Simulation summary

Crystal; Space group; Case; expt.; Theory; Remark; Result
LaPdZnGe2; No. 119; neutral Zn on the Pd site, 25-atom cell; -; r2SCAN meta-GGA; doubtful: the average over energy may be far from the value at the Fermi level itself, and can even change the other way; electronic density of states near the Fermi level (within about 0.4 eV) 0.234 states/eV per atom
Ga3NP2(010) surface; No. 44; 16.4 Å film; -; r2SCAN meta-GGA; -; EA 4.78 eV
InNbO3; -; neutral In on the Nb site in a sheet, 30-atom cell; -; HSE06 hybrid DFT; -; "calculated largest Eg near the Fermi energy 1.755 eV; calculated energy separation between the highest filled and lowest empty states 0.094 eV; net spin magnetic moment per cell 2 μB"
Mg8PSe7; No. 71; close pair; -; HSE06 hybrid DFT; -; closest separation of the P atom pair 2.413 Å
In3Al2NP4; No. 8; neutral Li interstitial, 30-atom cell, from the pure elements; -; BLYP+D3; doubtful: it includes the strain energy of another functional's geometry; E_f -0.01 eV
SrNbNO2; No. 99; Y incorporated on the Sr sublattice, 1 in 8; undoped SrNbNO2 (alloy, I4/mcm): band gap 1.9 eV (optical absorption edge); HSE06 hybrid DFT; -; "calculated largest Eg near the Fermi energy 2.873 eV; calculated energy separation between the highest filled and lowest empty states 0.000 eV"
NaFeH3(11-20) surface; No. 194; 10.0 Å film; -; DFT (PBEsol); -; specific surface energy 0.41 J/m²
SrBiVO5; No. 2; neutral vanadium-site vacancy, 32-atom cell, from the pure elements; -; DFT (PBEsol); doubtful: two programs disagree under PBEsol; E_f 11.18 eV
Ti2Nb2CN3(110) surface; No. 123; 10.8 Å film; -; DFT (PBEsol); -; work function φ 3.20 eV
Ca6InO8; No. 225; neutral B interstitial, 30-atom cell; -; r²SCAN+SOC; doubtful: the average over energy may be far from the value at the Fermi level itself, and can even change the other way; electronic density of states near the Fermi level (within about 0.4 eV) 0.086 states/eV per atom
CrAl12; Im-3; (001) surface, 7.5 Å film; -; rMS-RPBEl; doubtful; spin polarization around the Fermi energy 12.52 %
CaMgAuAl; No. 12; -; -; DFT (PBEsol); -; atomic volume 21.6 Å^3/atom